Calculations on bcc Fe (Im-3m) (+1% biaxial strain in the (001) plane) with GGA-PBE yield a total magnetic moment per atom of 2.21 μB per atom. As measured, unstrained Fe (bcc, Im-3m) has a saturation moment per atom of 2.2 μB. Calculations on tetragonal lithium chromium selenide Li2CrSe2 (P-4m2) with WC yield a total magnetic moment per atom of 0.80 μB per atom. Calculations on MnTiO3 (R3c) (at 8 GPa) with BLYP yield a total magnetic moment per atom of 0.00 μB per atom. Calculations on orthorhombic Co-Ni-Cu compound CoNi2Cu (Cmmm) with GGA-PBEsol yield a total magnetic moment per atom of 0.65 μB per atom. Calculations on Fe3NiB2 (Cmcm) with WC yield a total magnetic moment per atom of 0.95 μB per atom. Calculations on Fe3Pd2 (P4/mmm) (on the lattice of Fe3Ni2) with GGA-PBE yield a total magnetic moment per atom of 1.28 μB per atom. With PBE+D3(BJ), we obtain for rhombohedral vanadium manganese oxide VMn3O8 (R-3m) (ε_[11-20] = +2.25%, uniaxial) a total magnetic moment per atom of 0.83 μB per atom. With LAK, we obtain for orthorhombic ordered Co2Ge0.5Si0.5 (Pmn21) a total magnetic moment per atom of 0.57 μB per atom. With LAK, we obtain for cubic iron lead tantalum oxide FePb2TaO6 (Fm-3m) (remark: not the ground state) a total magnetic moment per atom of 0.50 μB per atom. Calculations on rhombohedral potassium manganese zinc fluoride K4MnZn3F12 (R-3m) with PBE+U yield a total magnetic moment per atom of 0.25 μB per atom. Calculations on Ni3Fe (C2/m) with GGA-PBE yield a total magnetic moment per atom of 1.16 μB per atom. Experiment gives Ni3Fe (Pm-3m) a saturation moment per atom of 1.183 μB (magnetic induction). With HSEsol, we obtain for monoclinic LiNiP2O7 (C2) a total magnetic moment per atom of 0.09 μB per atom. Calculations on rhombohedral CdMnSeTe (R3m) (alternating spin-up and spin-down (10-11) planes) with GGA-PBE yield a total magnetic moment per atom of 0.00 μB per atom. Calculations on tetragonal K2MnAs2O7 (P-421m) with r²SCAN yield a total magnetic moment per atom of 0.00 μB per atom. Calculations on orthorhombic Ru-Co compound Ru3Co (Immm) with TPSS yield a total magnetic moment per atom of 0.31 μB per atom. Calculations on monoclinic lithium palladium iron oxide LiPd2FeO4 (C2/m) ((010) biaxial strain, ε = +3%) with GGA-PBEsol yield a total magnetic moment per atom of 0.27 μB per atom. Calculations on Heusler MnPd2Ge ((001) biaxial strain, ε = +3%) with LDA yield a total magnetic moment per atom of 0.98 μB per atom. Experiment gives unstrained MnPd2Ge (L21, Fm-3m) a saturation moment per atom of 0.8 μB (spontaneous magnetisation at 4.2 or 5 K). Calculations on VO2 (I4/mmm) with GGA-PBE yield a total magnetic moment per atom of 0.33 μB per atom. With r²SCAN, we obtain for tetragonal Fe-Ga-Sn compound Fe6GaSn (P4/mmm) (at a pressure of 15 GPa) a total magnetic moment per atom of 1.76 μB per atom. Calculations on monoclinic chromium platinum sulfide CrPtS4 (P2/m) (ε_[001] = -0.75%, uniaxial) with GGA-PBE yield a total magnetic moment per atom of 0.42 μB per atom. Calculations on monoclinic rubidium nickel oxide Rb3Ni2O4 (Cc) with r²SCAN yield a total magnetic moment per atom of 0.00 μB per atom. Calculations on cubic cobalt aluminate (CoAl2O4) (Fd-3m) with optB88-vdW yield a total magnetic moment per atom of 0.00 μB per atom. Calculations on tetragonal La-Fe-Zn compound LaFeZn2 (P4/mmm) with WC (remark: not the ground state) yield a total magnetic moment per atom of 0.53 μB per atom. With GGA-PBEsol, we obtain for trigonal cerium yttrium scandium oxide Ce2YScO6 (P3m1) (at a pressure of 8 GPa) a total magnetic moment per atom of 0.20 μB per atom.